Simulation summary

crystal & space group & expt. & theory & volume per atom [A^3/atom] \\
\hline
BeCuLuS3 & No. 36 & - & r2SCAN & 18.6 \\
Rh2TlGa & P63/mmc & - & r2SCAN & 16.9 \\
SiB2P2 & I-4 & - & r2SCAN & 13.1 \\
Mg4Cs2GeSb2 & No. 139 & - & r2SCAN & 31.2 \\
CsCl-type SrO & - & SrO (Fm-3m): volume = 17.19 Å³/atom (298 K, diffraction) & r2SCAN+rVV10 & 14.7 \\
N2S6O4 & No. 1 & - & r2SCAN+D4 & 18.0 \\
Rb2Ba4Si2O9 & I4/m & - & r2SCAN & 17.9 \\
Sc3BBi & No. 221 & - & PBE & 20.6 \\
Au3RbS2 & No. 164 & - & r2SCAN & 28.2 \\
IrSnS & No. 14 & - & r2SCAN+rVV10 & 18.7 \\
FeSr2H6 & No. 225 & - & PBE & 11.4 \\
TlRbF4 & No. 14 & - & r2SCAN & 17.9 \\